At the HSE12 level, Co1 Ni2 Pt1 in I4̄m2 shows a magnetic moment of 1.1 μB per atom. At the hybrid DFT (HSE06) level, Li2 Se2 Sr1 in I4₁/amd shows a calculated smallest direct gap of 3.339 eV. Experiment gives Ni3Al (Pm-3m) an ordered moment of 0.075 μB (cubic Cu3Au type (L1_2), for Ni, magnetisation). At the DFT (LDA) level, γ′-Ni3Al in Pm-3m shows a density of states within about 0.2 eV of the Fermi level of 1.076 states/eV per atom, a mean Fermi velocity of 2.233 10⁵ m/s, a spin polarisation near the Fermi level of -14.30 % and a largest spin moment on one atom of 0.134 μB. According to MS2, Ti2PSb in P63/mmc has a volume of 18 Å³ per atom. At the hybrid DFT (HSE06) level, Al5 Co1 Ti2 in C2/m shows an elastic Debye temperature of 566.3 K. At the DFT (r2SCAN) level, quadruple perovskite YCr₄Cu₃O₁₂ (remark: doubtful) shows a magnetic moment of 0.3 μB per atom. Measurements on unstrained ZnSiAs2 (chalcopyrite, I-42d) find a smallest direct gap of 2.13 eV (298 K). According to B3LYP, chalcopyrite zinc silicon arsenide (+2.4% axial strain in the [001] direction) has a calculated smallest direct gap of 2.237 eV. At the HISS+SOC level, Ag1 Au1 In1 Ni1 in P3m1 shows a volume of 17 Å³ per atom. According to rev-vdW-DF2, Re2GaC in C2/m has a calculated band gap of 0.0 eV. At the DFT (PBEsol) level, Co3 Ir3 Mo2 in P6̄m2 shows a volume of 13 Å³ per atom. According to DFT (r2SCAN), Bi1 K1 O6 Zr2 in R3 (remark: doubtful) has a hole mass (harmonic mean over directions) of 5.719 m_e. According to MACE-MPA-0 (machine-learned potential), Fe5 Ni1 Pd1 Pt1 in Amm2 ((001)-plane biaxial strain: -0.5%) has an energy relative to the unstrained cell of 0.263 meV/atom and a mean in-plane stress, positive in tension of -0.678 GPa. According to SevenNet-l3i5 (machine-learned potential), Co1 Ti4 Zr1 in P4/mmm has a formation energy of -0.1 eV per atom. At the hybrid DFT (HSE06) level, Au1 Mg1 Y2 in Fm3̄m ((111)-plane biaxial strain: +1%) shows a density of states within about 0.2 eV of the Fermi level of 0.572 states/eV per atom and a mean Fermi velocity of 5.547 10⁵ m/s. At the DFT (r2SCAN) level, N5 Ta4 in I4/m ((100)-plane biaxial strain: -3%) shows a density of states within about 0.2 eV of the Fermi level of 0.171 states/eV per atom, an energy relative to the unstrained cell of 50.16 meV/atom and a mean in-plane stress, positive in tension of -24.49 GPa. At the DFT (PBEsol) level, Ge5 Si2 in R3m (external pressure of 6 GPa) shows a calculated smallest direct gap of 0.595 eV.